Calculations on In2PCl (P-6m2) with rev-vdW-DF2 yield a calculated band gap of 0.67 eV. When MgSiO3 (enstatite, Pbca) is measured, the band gap is 8.8 eV (300 K, normal-incidence specular reflectance). With rev-vdW-DF2+U, we obtain for orthorhombic MgSiO3 (magnesium metasilicate) (Imm2) a calculated band gap of 4.78 eV. Calculations on tetragonal SnZnO2 (P4mm) (using the CdSnO2 cell parameters) with rev-vdW-DF2 yield a calculated band gap of 1.48 eV. Calculations on orthorhombic Ga2OTeI2 (Pmm2) (using the Cr2OTeI2 cell parameters) with r2SCAN meta-GGA yield a calculated band gap of 0.00 eV. With HSE06 hybrid DFT, we obtain for hexagonal AlYSc2O6 (P-6m2) (under 16 GPa) a calculated band gap of 5.27 eV. With HSE06@PBE, we obtain for GaAl5N6 (P31m) (-2% biaxial strain in the (11-20) plane) a calculated band gap of 5.12 eV. Calculations on In3GaSb4 (P3m1) with RPBE yield a calculated band gap of 0.00 eV. With PBE+SOC, we obtain for a freestanding sheet of WTe2 (tungsten ditelluride) (+1.5% in-plane biaxial strain) a calculated band gap of 0.60 eV. Calculations on WMoS2Te2 (P3m1) (+3% biaxial strain in the (0001) plane) with HSE06@PBE yield a calculated band gap of 0.74 eV. Measurements on ThOS (P4/nmm) find a band gap of 2.22 eV (single crystal, single-crystal optical absorption). With PBE0, we obtain for ThOS (P4/nmm) a calculated band gap of 2.64 eV. Calculations on tetragonal GaRuLa2O6 (P4/mmm) with r2SCAN meta-GGA yield a calculated band gap of 0.00 eV. With PBE0@PBE, we obtain for orthorhombic HfZrO4 (HZO) (Cmmm) ((001)-plane biaxial strain: +1.5%) a calculated band gap of 6.28 eV.